Computed values

At the r²SCAN level, CuBS2 (space group Pna2_1, No. 33) shows a magnetic moment of 0.00 μB per atom.

At the r²SCAN level, ReTc2C (space group P-6m2) shows a ρ of 13.48 g cm⁻³, an E_coh of 6.98 eV per atom and a D(EF) of 0.532 per eV per atom.

Measurements on Cd(OH)2 (Cm) find a volume of 9.85 Å³/atom (diffraction). According to r²SCAN, cadmium dihydroxide (Cd(OH)2) (space group P-3m1, No. 164) has an average volume per atom of 10.0 Å^3/atom.

According to r2SCAN disordered spins, mean field, CaCoGe (space group Pnma, No. 62) (transition: Néel) has a mean-field estimate of T_N from the spin-disordered state of 348 K.

At the r²SCAN level, Cu2MgNi2O5 (space group C2/m) shows a magnetic moment of 0.00 μB per atom.

According to GGA-PBE, Ti3Pb (space group Pm-3m) has a magnetic moment of 0.00 μB per atom.

According to GGA-PBE, Rb2PtAs2 (space group Cmmm, No. 65) has a ρ of 5.42 g cm⁻³, an E_coh of 3.04 eV per atom and a D(EF) of 0.86 per eV per atom.

According to r2SCAN+U, ZnNi2O4 (space group I4_1/amd, No. 141) (remark: the magnetic order is undecided) has a magnetic moment of 0.29 μB per atom.

At the r2SCAN+rVV10 level, strontium selenite (SrSeO3) (space group P2_1/m, No. 11) shows a magnetic moment of 0.00 μB per atom.

According to r²SCAN, ordered K0.5Li0.5Si (space group C2/c, No. 15) has a calculated energy band gap of 1.00 eV.

At the HSE level, Dion–Jacobson rubidium lanthanum tantalate shows an enthalpy of formation of -3.04 eV per atom.

According to r²SCAN, Hf5Rh2Au4Sn6 (space group Cm, No. 8) has a ρ of 11.11 g cm⁻³, an E_coh of 5.04 eV per atom and a D(EF) of 0.602 per eV per atom.

According to r²SCAN, LaY4N5 (space group C2/m, No. 12) has an average volume per atom of 15.4 Å^3/atom.

At the r²SCAN level, Ca3PrPd2Hg2 (space group P4/mmm, No. 123) shows a ρ of 7.44 g cm⁻³, an energy relative to competing phases of 69 meV per atom and a D(EF) of 0.53 per eV per atom.

At the GGA-PBE level, Rh2MoO6 (space group P42/mnm) shows a ρ of 6.70 g cm⁻³, an energy relative to competing phases of 29 meV per atom, an E_coh of 5.29 eV per atom and a D(EF) of 0.56 per eV per atom.

According to r2SCAN+rVV10, KCaAu2Sb2 (space group P-3m1) has an average volume per atom of 28.4 Å^3/atom.

At the r²SCAN level, SrMnCuGe2 (space group I-4m2, No. 119) (remark: the magnetic order is undecided) shows a maximum local magnetic moment of 3.77 μ_B, a magnetisation μ0M of 0.00 T, an absolute spin polarisation at the Fermi level of 0.0 % and a magnetic energy difference ΔE = E_other − EFM (lowest-energy other order) of -2 meV per magnetic atom.

According to r2SCANh, K2CdGeO4 (space group I-4, No. 82) has a magnetic moment of 0.00 μB per atom.

According to r²SCAN, ZrCo3B2 (space group P6/mmm, No. 191) has an enthalpy of formation of -0.47 eV per atom.

According to r²SCAN, LiSc2SbTe2 (space group P-3m1) has a ρ of 5.05 g cm⁻³, an E_coh of 4.07 eV per atom and a D(EF) of 0.055 per eV per atom.

According to GGA-PBE, Ni2ZnGe (space group Fm-3m) has an average volume per atom of 12.3 Å^3/atom.

According to r²SCAN, ordered Ti2Ge0.5Si0.5C (space group P-6m2, No. 187) has an average volume per atom of 13.1 Å^3/atom.

According to r²SCAN, Co4AlP3 (space group Pmc2_1, No. 26) has a ρ of 6.44 g cm⁻³, an energy relative to competing phases of 4 meV per atom, an E_coh of 4.61 eV per atom and a D(EF) of 0.22 per eV per atom.

At the r2SCAN with independent particles and G0W0's gap, where absorption reaches 1 per μm level, KZn2PS (space group I4mm, No. 107) (gap: G0W0, wavelength: 589, thickness: 500) (remark: by direct transitions alone, 0.09 eV above the indirect gap) shows an absorption onset (α = 1 μm⁻¹) of 3.25 eV.